First-principles data

crystal, symmetry, system, theory, remark, top zone-centre optical mode [1/cm], expt.
monoclinic CsGaSe2, No. 15, -, DFT (r2SCAN), without LO-TO splitting, 288, -
orthorhombic CoNiAgIr, No. 25, cell parameters taken from CoNiAgCu, DFT (PBEsol), without LO-TO splitting, 313, -
tetragonal Hf3Pt3Ge2C, No. 119, cell parameters taken from Ti3Pt3Ge2C, DFT (r2SCAN), without LO-TO splitting, 329, -
Li3Ga, Fm-3m, -3.6% biaxial strain in the (110) plane, PET-OMat-S (machine-learned potential), without LO-TO splitting, 429, -
rhombohedral Ba2LaTaO6, No. 148, biaxially strained by -2% in the (0001) plane, DFT (r2SCAN), without LO-TO splitting, 807, -
cubic TiPdPtIn, No. 216, -, PET-OMat-S (machine-learned potential), without LO-TO splitting, 174, -
tetragonal BaNiZnAl2, No. 107, -, HISS, without LO-TO splitting, 278, -
MgLi2SnTe4, I-4, at 3 GPa, DFT (r2SCAN), without LO-TO splitting, 380, -
Y3As2Bi, P-3m1, +0.8% biaxial strain in the (0001) plane, DFT (r2SCAN), without LO-TO splitting, 200, -
trigonal Ca2SF2, No. 164, under +4.5% shear between [0001] and [1-100], vdW-DF2, without LO-TO splitting, 322, -
L10 FePt, No. 123, under an applied pressure of 6 GPa, DFT (PBEsol), without LO-TO splitting, 253, -
monoclinic Cu2CdSiSSe3, No. 8, "+1.6% [100] uniaxial strain, lateral dimensions fixed", DFT (PBEsol), without LO-TO splitting, 443, -
monoclinic Cs2ScAlTe4, No. 5, biaxially strained by +3% in the (001) plane, SOGGA11, doubtful: it relaxed to a cell whose proportions differ from the given one's by over 8%; without LO-TO splitting, 325, -
tetragonal HfCdZn4, No. 123, -, DFT (PBEsol), without LO-TO splitting, 178, -
trigonal TiV2Si2C5, No. 156, cell parameters taken from TiNb2Si2C5, DFT (PBEsol), without LO-TO splitting, 699, -
rhombohedral Cd2Mg3S3Se2, No. 160, -, Hartree-Fock, without LO-TO splitting, 387, -
tetragonal Ba2GeO4, No. 139, +2% axial strain in the [001] direction, DFT (LDA), without LO-TO splitting, 525, -
orthorhombic ScYPtGa, No. 38, -, hybrid DFT (HSE06), without LO-TO splitting, 233, -
tetragonal Ag2CuGeTe4, No. 121, -, DFT (r2SCAN), without LO-TO splitting, 206, -
lime (CaO), -, +1.5% axial strain in the [110] direction, DFT (PBEsol), without LO-TO splitting, 283, unstrained CaO (Fm-3m): highest zone-centre phonon = 295 cm⁻¹ (infrared dielectric response)
Ca4SeTe3, Cmmm, -, hybrid DFT (HSE06), without LO-TO splitting, 240, -
monoclinic PbTiO3, No. 11, "(100)-plane biaxial strain: +3%, cell clamped out of plane", DFT (r2SCAN), without LO-TO splitting, 794, "unstrained PbTiO3 (tetragonal, P4mm): highest zone-centre phonon = 794 cm⁻¹ (single crystal, A1(LO3) mode, Raman)"
triclinic Zn4SeS3Br4, No. 1, -, PET-MAD-S 1.6+D3(BJ) (machine-learned potential), without LO-TO splitting, 453, -
orthorhombic LaPdIn2Si, No. 44, -, DFT (r2SCAN), without LO-TO splitting, 317, -